Computed values

Within PET-OMat-S (machine-learned potential), BaMgSe2 (#63) (constrained to the BaMgS2 lattice) (remark: without LO-TO splitting) is found to have a maximum zone-center phonon frequency (no LO-TO splitting) of 357 cm⁻¹.
Within rVV10, WMo2S5Te (#156) (+0.5% isotropic strain within the (0001) plane) (remark: without LO-TO splitting) is found to have a maximum zone-center phonon frequency (no LO-TO splitting) of 430 cm⁻¹.
Within DFT-PBEsol, NaCd2GaSe4 (#82) (remark: without LO-TO splitting) is found to have a maximum zone-center phonon frequency (no LO-TO splitting) of 237 cm⁻¹.
Within DFT (r2SCAN), In4N2PBi (#156) (remark: without LO-TO splitting) is found to have a maximum zone-center phonon frequency (no LO-TO splitting) of 591 cm⁻¹.
Within r2SCAN+D3(BJ), HgSe (Pnma) (-0.75% biaxial strain in the (100) plane) (remark: without LO-TO splitting) is found to have a maximum zone-center phonon frequency (no LO-TO splitting) of 199 cm⁻¹. In experiments on unstrained HgSe (F-43m), the highest zone-centre phonon is 133 cm⁻¹ (90 K, Raman scattering).
Within optB86b-vdW, Ir4N (Pm-3m) (remark: without LO-TO splitting) is found to have a maximum zone-center phonon frequency (no LO-TO splitting) of 233 cm⁻¹.
Within DFT (r2SCAN), SnPbSi6 (#111) (remark: without LO-TO splitting) is found to have a maximum zone-center phonon frequency (no LO-TO splitting) of 452 cm⁻¹.
TiNb3CN3 (#221) was studied in SevenNet-l3i5 (machine-learned potential) (remark: without LO-TO splitting), where its maximum zone-center phonon frequency (no LO-TO splitting) equals 504 cm⁻¹.
MoN (P63/mmc) was studied in DFT (r2SCAN) (remark: without LO-TO splitting), where its maximum zone-center phonon frequency (no LO-TO splitting) equals 601 cm⁻¹.
ZrS3 (#11) (-1% [100] uniaxial strain) was studied in PET-OMat-S+D3(BJ) (machine-learned potential) (remark: without LO-TO splitting), where its maximum zone-center phonon frequency (no LO-TO splitting) equals 520 cm⁻¹. When unstrained ZrS3 (P21/m) is measured, the highest zone-centre phonon is 530 cm⁻¹ (Raman).
WRh (#51) (+2.4% isotropic strain within the (010) plane) was studied in HISS (remark: without LO-TO splitting), where its maximum zone-center phonon frequency (no LO-TO splitting) equals 198 cm⁻¹.
CoPdB2 (Amm2) was studied in hybrid DFT (HSE06) (remark: without LO-TO splitting), where its maximum zone-center phonon frequency (no LO-TO splitting) equals 771 cm⁻¹.
Within SevenNet-0 (machine-learned potential), AuSn (Pnma) (remark: without LO-TO splitting) is found to have a maximum zone-center phonon frequency (no LO-TO splitting) of 107 cm⁻¹.
MgTlBiCl6 (#149) was studied in PET-OMat-S (machine-learned potential) (remark: without LO-TO splitting), where its maximum zone-center phonon frequency (no LO-TO splitting) equals 260 cm⁻¹.
Within MACE-MPA-0 (machine-learned potential), CoPt2Al4 (R-3m) (+1.2% biaxial strain in the (0001) plane) (remark: without LO-TO splitting) is found to have a maximum zone-center phonon frequency (no LO-TO splitting) of 322 cm⁻¹.
CsNaOsO4 (#82) was studied in DFT (r2SCAN) (remark: without LO-TO splitting), where its maximum zone-center phonon frequency (no LO-TO splitting) equals 899 cm⁻¹.
Within PET-OMat-S (machine-learned potential), YAgGa2Al (#119) (remark: without LO-TO splitting) is found to have a maximum zone-center phonon frequency (no LO-TO splitting) of 259 cm⁻¹.
Ga2Al2P3Bi (#156) was studied in DFT (r2SCAN) (remark: without LO-TO splitting), where its maximum zone-center phonon frequency (no LO-TO splitting) equals 431 cm⁻¹.
Hf2V2CN3 (#25) was studied in DFT-PBEsol (remark: without LO-TO splitting), where its maximum zone-center phonon frequency (no LO-TO splitting) equals 683 cm⁻¹.
Ti2ZnSn (P4/mmm) was studied in DFT-PBEsol (remark: without LO-TO splitting), where its maximum zone-center phonon frequency (no LO-TO splitting) equals 242 cm⁻¹.
Mg2Cu3Sb (#166) was studied in DFT (r2SCAN) (remark: without LO-TO splitting), where its maximum zone-center phonon frequency (no LO-TO splitting) equals 271 cm⁻¹.
HfTi2Cr (#71) was studied in MACE-MPA-0 (machine-learned potential) (remark: without LO-TO splitting), where its maximum zone-center phonon frequency (no LO-TO splitting) equals 185 cm⁻¹.
CuHSe (P-1) was studied in rVV10 (remark: without LO-TO splitting), where its maximum zone-center phonon frequency (no LO-TO splitting) equals 4214 cm⁻¹.
Ga3AlP2Sb2 (R3m) (on the lattice of Ga3AlAs2Sb2) was studied in DFT (r2SCAN) (remark: without LO-TO splitting), where its maximum zone-center phonon frequency (no LO-TO splitting) equals 404 cm⁻¹.